Ta$_{2}$PtPd [Amm2] / HISS / density of states N(E) averaged over approximately E$_{F}$ ± 0.2 eV: 0.521 states/eV per atom / average electron speed at the Fermi level: 3.979 10⁵ m/s
Ba$_{2}$Ag$_{3}$Ga [Pmm2] / LDA / volume per atom: 27 Å^3/atom
Cs$_{3}$F$_{2}$Br [P$\bar{3}$m1], -4.5% biaxial strain parallel to (10$\bar{1}$0), zero out-of-plane strain / PET-OMat-S (machine-learned potential) / strain energy per atom: 18.93 meV/atom / avg. in-plane stress (+ = tension): -2.180 GPa
Cs4TlCl5 [I4] / MS-B86bl (remark: doubtful) / effective mass of electrons: 0.90 m0
Cu$_{2}$Sn [P$\bar{3}$m1] / MS-PBEl (remark: doubtful: the cell isn't fully relaxed) / volume per atom: 15 Å^3/atom
LaAu$_{2}$ZnGe$_{2}$ [P$\bar{3}$m1] / PBEsol (remark: without LO-TO splitting) / ω$_{max}$(Γ): 188 cm-1
Zn$_{2}$SCl$_{2}$ [P$\bar{3}$m1] / HSE06+D3 / calculated band-gap energy: 2.6 eV
PtAuSn$_{4}$ [P4/mmm] / LDA / volume per atom: 23 Å^3/atom
TiGeS2Se2 [P-3m1, No. 164] / RPA@r2SCAN (remark: doubtful: it includes the strain energy of another functional's geometry) / formation energy: -0.8 eV per atom
Zn4SSeTe2 [Cm], -3% uniaxial strain along [010] / PET-OMat-S (machine-learned potential) / volume per atom: 25 Å^3/atom
BeZn2S3 [Imm2] / r2SCAN / maximum first-shell Be–neighbour separation r$_{max}$: 2.171 Å
rock-salt ZnO [Fm-3m], -1.5% uniaxial strain along [111], other dimensions held / PBEsol+D4 (remark: without LO-TO splitting) / ω$_{max}$(Γ): 259 cm-1 [expt.: ZnO (P63mc): highest zone-centre phonon = 552 cm⁻¹ (the silent B1 mode, at 10 K, by inelastic neutron scattering, on a single crystal)]
GaSbSe$_{4}$ [P$\bar{4}$2c] / rVV10 / formation energy: -0.2 eV per atom
Ta$_{2}$W$_{3}$Ni [R$\bar{3}$m] / HSE03+SOC / calculated band-gap energy: 0.0 eV
Pt$_{3}$Zn [Fmmm] / LDA / volume per atom: 14 Å^3/atom [expt.: Pt3Zn (Pm-3m): volume = 14.75 Å³/atom (diffraction)]
LiFeTi2O6 [R3] / PBEsol+SOC (remark: not the ground state) / largest single-site spin moment (m$_{max}$): 3.932 Bohr magnetons / magnitude of the largest atomic orbital magnetic moment: 0.018 Bohr magnetons
FeAg$_{2}$Cu [P4/mmm] / PET-OMat-S (machine-learned potential) / elastic stiffness constant C$_{44}$: 54.22 GPa / ν$_{H}$: 0.350 / speed of sound (longitudinal, polycrystalline): 4.154 km/s / transverse sound velocity v$_{t}$ of the polycrystalline aggregate: 1.993 km/s / Debye temperature (elastic): 271.0 K
Ba$_{3}$Sr$_{3}$As$_{4}$P$_{2}$ [P$\bar{6}$2m] / PET-OMAD-S (machine-learned potential) (remark: without LO-TO splitting) / ω$_{max}$(Γ): 350 cm-1
Ru2Cu2Zn3Cd [Fmmm], +2% biaxial strain in the (001) plane / PBEsol / lowest ω$_{opt}$(Γ) (< 0 if imaginary): 62.03 cm-1
calcium dioxide [C2/c], +3% uniaxial deformation along [010], cell otherwise fixed / LDA / strain energy per atom: 5.894 meV/atom / axial stress under uniaxial loading (tensile positive): 5.211 GPa
SnSi$_{3}$ [P$\bar{6}$m2] / LDA+SOC / density of states N(E) averaged over approximately E$_{F}$ ± 0.2 eV: 0.119 states/eV per atom
TiWSi [Pnma] / r2SCAN / density of states N(E) averaged over approximately E$_{F}$ ± 0.4 eV: 0.438 states/eV per atom
AgHTe [P2$_{1}$/m] / r2SCAN50+SOC (remark: doubtful: it relaxed to a cell whose proportions differ from the given one's by over 8%) / calculated minimum direct band gap: 3.556 eV
Ba$_{4}$Li$_{3}$AgAs$_{4}$ [Imm2] / TASK / calculated band-gap energy: 1.6 eV
Nb$_{3}$Cu [Cmmm] / PBEsol / lowest ω$_{opt}$(Γ) (< 0 if imaginary): 89.47 cm-1 / electron-phonon coupling parameter: 0.608 / electron mean free path (EMFP) at 300 K: 4.962 nm
Hf3NbNi2 [Fmm2] / PBEsol+DMFT / highest long-lived on-site d-electron moment in the paramagnetic (PM) phase: 0.113 Bohr magnetons / maximum equal-time d-shell moment: 1.772 Bohr magnetons / mass enhancement m*/m: 1.079
Ba$_{2}$C$_{2}$Te [C2/m] / HISS / calculated band-gap energy: 2.5 eV
NbCu$_{2}$Ag [P4/mmm] / PBEsol / lowest ω$_{opt}$(Γ) (< 0 if imaginary): 99.90 cm-1 / electron mean free path (EMFP) at 300 K: 4.882 nm
KNbF6 [Fm-3m] / PBEsol / modulus of rigidity (Hill average): 5.78 GPa / modulus of elasticity (Hill average): 15.55 GPa / elastic stiffness constant C$_{11}$: 43.76 GPa / elastic stiffness constant C$_{12}$: 3.20 GPa / elastic stiffness constant C$_{44}$: 1.58 GPa
Au2InGaS4 [I-4], on the lattice of Ag2InGaS4 / SCAN0 / calculated minimum direct band gap: 1.380 eV
MoSeTe [P-3m1] / r2SCAN+rVV10 / density of states N(E) averaged over approximately E$_{F}$ ± 0.2 eV: 0.394 states/eV per atom
CaAgP [P6$_{3}$/mmc] / SCAN+rVV10 / formation energy: -0.9 eV per atom